First-principles data

crystal	space group	case	experiment	functional	remark	result
HfZr2O6	C2	-	-	HSE06@PBE	-	calculated band gap 6.09 eV
RuAs4	P2_1/c	-	-	PET-MAD-S 1.6 (machine-learned potential)	-	formation energy -0.23 eV/atom
MgScAlO4	R3m	ε_[11-20] = +1.6%, uniaxial	-	PBE	-	calculated smallest direct gap 4.201 eV
ScAlBN3	P3m1	-	-	PBEsol	-	calculated band gap 2.22 eV
tetragonal Mo2B	I4/mcm	-	volume = 12.15 Å³/atom (diffraction)	r²SCAN	-	volume 12.2 Å³/atom
In3PAsN	Pm	-	-	PBE	-	mean distance from the N site to its 4 nearest neighbours 2.289 Å
InGaAl2N4	Pmm2	-	-	r²SCAN	-	volume 11.8 Å³/atom
niobium digermanide (NbGe2)	I4/mmm	-	-	SevenNet-l3i5 (machine-learned potential)	-	shear modulus (Hill average) 80.97 GPa; Young's modulus (Hill average) 202.0 GPa; elastic constant C11 231.8 GPa; elastic constant C12 108.1 GPa; elastic constant C13 64.90 GPa; elastic constant C33 260.4 GPa
YInGa2N4	P2/m	constrained to the YInAl2N4 lattice	-	HSE06@PBE	-	calculated smallest direct gap 1.771 eV
pyrochlore Hg2Ta2O7	-	-	-	PBE	-	electron effective mass 0.22 m_e
ordered PbS0.5Se0.5	P4/mmm	-	PbS0.5Se0.5 (alloy, Fm-3m): band gap = 0.33 eV (300 K)	PBE	-	calculated smallest direct gap 0.360 eV
cubic CsPbF3	Pm-3m	+0.75% biaxial strain in the (001) plane	unstrained CsPbF3 (Pm-3m): volume = 21.77 Å³/atom (diffraction)	PET-OMAD-S (machine-learned potential)	-	volume 22.6 Å³/atom
rock-salt NbC	Fm-3m	-	C44 = 150 GPa (rock salt, single crystal), Poisson's ratio = 0.22 (experiment of Brown et al. 1966), Debye temperature = 761 K (NaCl type, calorimetric)	PBE	-	elastic constant C44 176.7 GPa; Poisson's ratio (Hill average) 0.216; longitudinal speed of sound in a polycrystal 8.690 km/s; transverse speed of sound in a polycrystal 5.227 km/s; elastic Debye temperature 768.7 K
baddeleyite-type TaNO	-	uniaxial strain ∥ [001]: -3.6%, transverse dimensions constant	unstrained TaNO (P21/c): optical gap = 2.4 eV (at an unstated temperature, by diffuse reflectance)	PBE	-	calculated band gap 1.88 eV
lanthanum silver oxysulfide (LaAgOS)	P3m1	(0001) plane strained biaxially by -0.8%	-	PBE	-	strain normal to the (0001) plane 0.247 %
Ge2Si5	Cm	at p = 1 GPa	-	PBEsol	-	longest distance from Si to its first shell of neighbours 2.403 Å; change in volume -1.115 %
GeVCSn	R3m	at p = 2 GPa	-	rev-vdW-DF2	-	mean Fermi velocity 5.086 10⁵ m/s
Ba2ZrTiO6	Fm-3m	ε_biax = +1.5% in the (001) plane, all other strains zero	-	PBEsol	without LO-TO splitting	highest zone-center phonon 745 cm-1
indium(III) arsenide (InAs)	-	(001) plane strained biaxially by -2.4%	unstrained InAs (F-43m): volume = 27.79 Å³/atom (diffraction)	r2SCAN+D3(BJ)	-	volume 27.5 Å³/atom
defect chalcopyrite zinc thiogallate	-	(001) plane strained biaxially by +1%	-	PBE	-	volume 22.1 Å³/atom
Ga3Al5N8	P3m1	P3m1 order with 12% unlike pairs	-	PET-MAD-S 1.6 (machine-learned potential)	-	formation energy -1.28 eV/atom
ordered Hf0.375Zr0.625N	P-6m2	P-6m2 chemical order, 38% hetero-pairs	-	MACE-MPA-0 (machine-learned potential)	-	bulk modulus 244 GPa
SnMoO5	Amm2	at p = 5 GPa	-	PBEsol	-	lattice constant a 3.768 Å; lattice constant b 3.754 Å; lattice constant c 13.38 Å; density 5.170 g/cm³; mean distance to the nearest neighbour 1.877 Å; shortest distance from Sn to its first shell of neighbours 1.922 Å
Mg2ZnO3	Immm	(010) plane strained biaxially by -0.8%	-	rigid-ion Morse (force field)	-	energy relative to the unstrained cell 1.294 meV/atom; mean in-plane stress, positive in tension -2.827 GPa